Pt4RhSc5 [P4/mmm] by HSE (remark: doubtful: it includes the strain energy of another functional's geometry) => formation enthalpy -1.35 eV atom⁻¹
NbWCo10 [P312], at 4.5 GPa by GGA-PBEsol => net spin moment 0.69 μB/atom
FeCaOTe [P2_1/m], +1% biaxial strain parallel to (001) by r²SCAN => a 4.131 Å, b lattice parameter 6.129 Å, lattice parameter c 6.904 Å, crystal density 4.769 g/cm^3, average nearest-neighbor distance ⟨dNN⟩ 2.309 Å, distance from calcium to the closest atom in its first coordination shell 2.337 Å
PbGe3Te4 [R3m], at 2 GPa by HSE => a 8.491 Å, lattice parameter c 11.01 Å, crystal density 6.777 g/cm^3, average nearest-neighbor distance ⟨dNN⟩ 2.842 Å, distance from lead to the closest atom in its first coordination shell 3.007 Å, maximum distance from Pb to its first-shell neighbors 3.130 Å
Ge3Si4C3 [R3m] by r²SCAN => crystal density 4.061 g/cm^3, average nearest-neighbor distance ⟨dNN⟩ 1.991 Å, a 3.432 Å, lattice parameter c 44.06 Å, average first-shell bond length around the Ge site 2.176 Å
KSbF4 [C2] by GGA-PBEsol (remark: without LO-TO splitting) => highest optical phonon frequency at Γ 465 cm-1
HfAg3F7 [Cm], uniaxial [100] strain of +2.4% by r²SCAN => maximum distance from Ag to its first-shell neighbors 3.005 Å, mean transverse strain ε_trans -1.126 %
AgZrSc4 [P4/mmm] by optB88-vdW (remark: doubtful: it includes the strain energy of another functional's geometry) => formation enthalpy -0.07 eV atom⁻¹
NiNb2 [Cmmm], ordered, space group Cmmm by GGA-PBEsol => cell volume per atom 15.2 Å³/atom
Zn4SeSTe2 [Fmm2] by GGA-PBEsol => cell volume per atom 24.2 Å³/atom
C14H4Te12 [P2_1] by LDA => CBM effective mass 1.94 m_e
LaCrO4 [I41/a], spins alternating (001) planes by PBEsol+SOC => near-Fermi-level density of states (DOS, window half-width ≈ 0.4 eV) 0.414 states/eV per atom, largest local magnetic moment (spin contribution) 0.865 μ_B, largest single-atom μ_orb (magnitude) 0.008 μ_B
Nb3ZrSe8 [R-3m], lattice parameters set to ZrTi3Se8 values by HSE => calculated band gap 0.00 eV
K2TeO4 [I4/mmm] by SevenNet-0 (machine-learned potential) => cell volume per atom 15.7 Å³/atom; vs lab value: K2TeO4 (Pnma): volume 18.52 Å³/atom (diffraction)
rock-salt NpTe by LDA => near-Fermi-level density of states (DOS, window half-width ≈ 0.2 eV) 4.468 states/eV per atom, Fermi velocity averaged over the Fermi surface 0.805 10⁵ m/s, spin polarization near EF 87.25 %, largest local magnetic moment (spin contribution) 3.942 μ_B
TiNbSn2As2 [P4mm] by r²SCAN => cell volume per atom 19.9 Å³/atom